PBE run on CuPt-ordered InGaP2 (R3m), -3.6% biaxial strain in the (10-10) plane (remark: without LO-TO splitting) finished: highest phonon wavenumber at q = 0 (without LO–TO splitting) = 367 1/cm; vs experimental value: unstrained InGaP2 (alloy, F-43m): highest zone-centre phonon 372 cm⁻¹ (infrared transmission)
rVV10 run on ZrS₃ (P2₁/m), biaxial ε∥ = +1%, (001) plane (remark: without LO-TO splitting) finished: highest phonon wavenumber at q = 0 (without LO–TO splitting) = 500 1/cm; vs experimental value: unstrained ZrS3 (ZrSe3 type, P21/m): highest zone-centre phonon 530 cm⁻¹ (Ag mode, S-S pair stretch, Raman)
Tersoff (force field) run on SiO2 (Fd-3m), +1% biaxial strain in the (111) plane, other dimensions held (remark: without LO-TO splitting) finished: highest phonon wavenumber at q = 0 (without LO–TO splitting) = 1207 1/cm; vs experimental value: unstrained SiO2 (rutile (stishovite), P42/mnm): highest zone-centre phonon 967 cm⁻¹ (Raman scattering)
PET-OMat-S+D3(BJ) (machine-learned potential) run on InBNAs (P6̄m2) (remark: without LO-TO splitting) finished: highest phonon wavenumber at q = 0 (without LO–TO splitting) = 693 1/cm
MACE-MPA-0 (machine-learned potential) run on MoLi₅NAs₂ (P4/mmm) (remark: without LO-TO splitting) finished: highest phonon wavenumber at q = 0 (without LO–TO splitting) = 622 1/cm
PBEsol run on cubic perovskite AlYO₃ (Pm3̄m) (remark: without LO-TO splitting) finished: highest phonon wavenumber at q = 0 (without LO–TO splitting) = 795 1/cm
r2SCAN run on Al₃P₂As (P3m1) (remark: without LO-TO splitting) finished: highest phonon wavenumber at q = 0 (without LO–TO splitting) = 443 1/cm
LDA run on delta′-Al₃Li, -0.75% strain applied along the [111] axis (remark: without LO-TO splitting) finished: highest phonon wavenumber at q = 0 (without LO–TO splitting) = 388 1/cm
PBEsol run on Cd₂PI (P3m1), +1% strain applied along the [112̄0] axis (remark: without LO-TO splitting) finished: highest phonon wavenumber at q = 0 (without LO–TO splitting) = 299 1/cm
PBE run on ZnPdMg₂ (P4/mmm) (remark: without LO-TO splitting) finished: highest phonon wavenumber at q = 0 (without LO–TO splitting) = 301 1/cm
PBE run on LiInSe (P4/mmm) (remark: without LO-TO splitting) finished: highest phonon wavenumber at q = 0 (without LO–TO splitting) = 273 1/cm
PBEsol run on zinc-blende CdSe (remark: without LO-TO splitting) finished: highest phonon wavenumber at q = 0 (without LO–TO splitting) = 167 1/cm; vs experimental value: zone-centre TO phonon 169 cm⁻¹ (zincblende, 300 K)
PBE run on PbLa₂ (P6₃/mmc) (remark: without LO-TO splitting) finished: highest phonon wavenumber at q = 0 (without LO–TO splitting) = 107 1/cm
LDA run on TiSrO₂Se (Pmm2) (remark: without LO-TO splitting) finished: highest phonon wavenumber at q = 0 (without LO–TO splitting) = 765 1/cm
PET-OMat-S (machine-learned potential) run on Al₄VHgSe₈ (F4̄3m) (remark: without LO-TO splitting) finished: highest phonon wavenumber at q = 0 (without LO–TO splitting) = 333 1/cm
PET-MAD-S 1.6 (machine-learned potential) run on Te₂MoSe₉ (Cmmm) (remark: without LO-TO splitting) finished: highest phonon wavenumber at q = 0 (without LO–TO splitting) = 297 1/cm
PBE run on SnZrO₄ (Cmmm) (remark: without LO-TO splitting) finished: highest phonon wavenumber at q = 0 (without LO–TO splitting) = 725 1/cm
PET-OMAD-S (machine-learned potential) run on SnGe (R-3m) (remark: without LO-TO splitting) finished: highest phonon wavenumber at q = 0 (without LO–TO splitting) = 244 1/cm
PBE run on WSe₃ (Pm3̄m) (remark: without LO-TO splitting) finished: highest phonon wavenumber at q = 0 (without LO–TO splitting) = 228 1/cm
MACE-MPA-0+D3(BJ) (machine-learned potential) run on ScYN₂ (P4̄m2) (remark: without LO-TO splitting) finished: highest phonon wavenumber at q = 0 (without LO–TO splitting) = 574 1/cm
optB88-vdW run on Sn₃TiS₄Te₄ (C2/m) (remark: without LO-TO splitting) finished: highest phonon wavenumber at q = 0 (without LO–TO splitting) = 303 1/cm
GFN1-xTB (tight binding) run on SnSi5Ge6 (P3m1) (remark: without LO-TO splitting) finished: highest phonon wavenumber at q = 0 (without LO–TO splitting) = 348 1/cm
r2SCAN run on half-Heusler CoMnSb (remark: doubtful; without LO-TO splitting) finished: highest phonon wavenumber at q = 0 (without LO–TO splitting) = 245 1/cm
GFN1-xTB (tight binding) run on L12 Ni₃Si (remark: without LO-TO splitting) finished: highest phonon wavenumber at q = 0 (without LO–TO splitting) = 159 1/cm
PBE+D3(BJ) run on 2H-WSe2 (P63/mmc), +3% uniaxial strain along [11-20], other dimensions held (remark: without LO-TO splitting) finished: highest phonon wavenumber at q = 0 (without LO–TO splitting) = 301 1/cm; vs experimental value: unstrained WSe2 (P63/mmc): highest zone-centre phonon 310 cm⁻¹ (resonant Raman scattering)
LDA run on SnGeO₄ (Cmmm), (001) plane strained biaxially by +2%, remaining dimensions unchanged (remark: without LO-TO splitting) finished: highest phonon wavenumber at q = 0 (without LO–TO splitting) = 742 1/cm
r2SCAN run on D019 AlTi₃, biaxial ε∥ = -1.5%, (0001) plane (remark: without LO-TO splitting) finished: highest phonon wavenumber at q = 0 (without LO–TO splitting) = 337 1/cm
PBE run on fluorite-type Sn₂Pt (remark: without LO-TO splitting) finished: highest phonon wavenumber at q = 0 (without LO–TO splitting) = 135 1/cm
PBEsol run on TiSi₂O₆ (C2) (remark: without LO-TO splitting) finished: highest phonon wavenumber at q = 0 (without LO–TO splitting) = 1093 1/cm
PBEsol run on In5AlP4As2 (Cm), on the lattice of Ga5AlP4As2 (remark: without LO-TO splitting) finished: highest phonon wavenumber at q = 0 (without LO–TO splitting) = 522 1/cm
SevenNet-0+D3(BJ) (machine-learned potential) run on HfMg₂SiO₆ (R3) (remark: without LO-TO splitting) finished: highest phonon wavenumber at q = 0 (without LO–TO splitting) = 704 1/cm
r2SCAN run on PdBi (P63/mmc) (remark: without LO-TO splitting) finished: highest phonon wavenumber at q = 0 (without LO–TO splitting) = 175 1/cm